## beta-quartz germania
LDA results
remark: without LO-TO splitting
top zone-centre optical mode: 1028 cm⁻¹
experiment: GeO2 (rutile, P42/mnm): highest zone-centre phonon 870 cm⁻¹ (B2g Raman)

## B3 silver(I) chloride, ε = +3% along [110], all other strain components zero
GGA-PBE results
remark: without LO-TO splitting
top zone-centre optical mode: 113 cm⁻¹
experiment: unstrained AgCl (Fm-3m): highest zone-centre phonon 105 cm⁻¹ (290 K, far-infrared reflection)